{"formula": "Li₂SnO₃ (lithium stannate)", "sg": "#65", "case": "+2.4% uniaxial strain along [100]", "xc": "DFT-HSE06", "volume per atom [Å³ per atom]": 10.4}
{"formula": "NiMoF6", "sg": "R-3", "xc": "r2SCAN+rVV10", "remark": "doubtful", "hole effective mass mh* harmonically averaged over directions [mₑ]": 4.496}
{"formula": "TaWSe₃Te", "sg": "#156", "case": "+3% biaxial strain in the (0001) plane, other dimensions held", "xc": "rSCAN", "DOS near EF (about ±0.2 eV) [states/eV per atom]": 0.463}
{"formula": "SnPbGe2Si2", "sg": "P-1", "xc": "DFT-PBEsol", "compression modulus [GPa]": 57}
{"formula": "KBa₂TaO₅", "sg": "#71", "xc": "DFT-r2SCAN", "lowest optical-branch frequency at the BZ center (negative for an imaginary mode) [cm-1]": 34.96, "mean clamped-ion dielectric constant": 3.820, "static refractive index n(0) averaged over directions": 1.955}
{"formula": "Na₂BaSrAs₂", "sg": "#115", "xc": "CAM-B3LYP", "volume per atom [Å³ per atom]": 33.0}
{"formula": "rutile SnO2", "sg": "P42/mnm", "case": "+0.75% biaxial strain in the (100) plane", "xc": "DFT-r2SCAN", "theoretical electronic band gap [eV]": 1.65, "measured": "unstrained SnO2 (P42/mnm): optical gap 3.63 eV (powder, diffuse reflectance)"}
{"formula": "Fr₂ScInI₆", "sg": "#225", "xc": "DFT-PBEsol", "theoretical smallest direct gap [eV]": 1.706}
{"formula": "trirutile-type magnesium tantalate", "case": "-1.6% uniaxial strain along [110]", "xc": "DFT-HSE06", "theoretical electronic band gap [eV]": 4.50, "measured": "MgTa2O6 (P42/mnm): optical gap 4.28 eV (at an unstated temperature, from the absorption edge in transmission, on a single crystal)"}
{"formula": "MgCdPb₂Sb₄", "sg": "#82", "xc": "SevenNet-l3i5 (machine-learned potential)", "single-crystal elastic constant C44 [GPa]": 9.61, "Hill-averaged Poisson ratio": 0.395, "longitudinal wave speed cL in a polycrystal [km/s]": 2.630, "polycrystalline transverse sound velocity [km/s]": 1.094, "elastic Debye temperature θD [K]": 109.1}
{"formula": "YZnGa", "sg": "#186", "case": "at 12 GPa", "xc": "HSE12", "DOS near EF (about ±0.2 eV) [states/eV per atom]": 0.088}
{"formula": "FrCs₄HBr₄", "sg": "#87", "xc": "PET-MAD-S 1.6 (machine-learned potential)", "remark": "without LO-TO splitting", "highest phonon wavenumber at q = 0 (without LO–TO splitting) [cm-1]": 391}
{"formula": "InGa₄P₄Sb", "sg": "#160", "xc": "DFT-PBEsol", "lowest optical-branch frequency at the BZ center (negative for an imaginary mode) [cm-1]": 36.41}
{"formula": "Sc₂TaTi₃Fe₆", "sg": "#107", "xc": "DFT-r2SCAN", "DOS near EF (about ±0.4 eV) [states/eV per atom]": 0.298, "highest Gamma-point phonon wavenumber of the calculated cell [cm-1]": 367.6, "enthalpy of mixing ΔH_mix from the P4/mmm end members ScTi₂Fe₃ and ScTa₂Fe₃ [meV atom⁻¹]": -25.34}
{"formula": "LaAuSi", "sg": "#194", "xc": "MACE-MPA-0 (machine-learned potential)", "single-crystal elastic constant C44 [GPa]": 35.57, "Hill-averaged Poisson ratio": 0.262, "longitudinal wave speed cL in a polycrystal [km/s]": 3.699, "polycrystalline transverse sound velocity [km/s]": 2.101, "elastic Debye temperature θD [K]": 242.6}
{"formula": "BaIrSiO₆", "sg": "#149", "case": "-1% uniaxial strain along [11-20]", "xc": "DFT-r2SCAN", "remark": "without LO-TO splitting", "highest phonon wavenumber at q = 0 (without LO–TO splitting) [cm-1]": 752}
{"formula": "CuAu-ordered GaAlN₂", "case": "+2.25% shear strain between [100] and [001]", "xc": "MACE-MPA-0 (machine-learned potential)", "E(ε) − E(0) [meV atom⁻¹]": 2.766, "shear stress τ [GPa]": 3.547}
{"formula": "Rb2TeO3", "sg": "P321", "case": "-1.5% biaxial strain in the (0001) plane", "xc": "r2SCAN-L", "volume per atom [Å³ per atom]": 22.3, "measured": "unstrained Rb2TeO3 (C2/m): volume 22.73 Å³/atom (diffraction)"}
{"formula": "Nb₂O₅ (niobium pentoxide)", "sg": "#12", "xc": "r2SCAN+rVV10", "remark": "doubtful: it relaxed to a cell whose proportions differ from the given one's by over 8%", "volume per atom [Å³ per atom]": 16.4, "measured": "volume 14.64 Å³/atom (diffraction)"}
{"formula": "Be₂CdZn₃Te₆", "sg": "#156", "case": "+1.5% shear strain between [1-100] and [11-20]", "xc": "DFT-HSE06", "theoretical electronic band gap [eV]": 2.15}
{"formula": "Pt2IrZn", "sg": "Cmmm", "xc": "HSE12s", "DOS near EF (about ±0.2 eV) [states/eV per atom]": 0.522, "Fermi-surface average of vF [10⁵ m/s]": 6.784}
{"formula": "Heusler NbCo₂Al", "xc": "DFT-r2SCAN", "lattice constant a [Å]": 5.935, "density [g/cm3]": 7.553, "⟨dNN⟩ [Å]": 2.570, "minimum first-shell distance around Al [Å]": 2.570, "longest Al bond length in the first coordination shell [Å]": 2.570, "measured": "a = 5.946 Å (L2_1 (Heusler))"}
{"formula": "Rb2ZrCl2Br4", "sg": "C2/m", "case": "+2% uniaxial strain along [010], other dimensions held", "xc": "DFT-HSE06", "theoretical electronic band gap [eV]": 4.09}
{"formula": "In₄NP₂As", "sg": "#156", "xc": "DFT-PBEsol", "single-crystal elastic constant C44 [GPa]": 24.57, "Hill-averaged Poisson ratio": 0.324, "Vickers hardness (empirical model) [GPa]": 4.213, "longitudinal wave speed cL in a polycrystal [km/s]": 4.451, "polycrystalline transverse sound velocity [km/s]": 2.271, "elastic Debye temperature θD [K]": 264.8}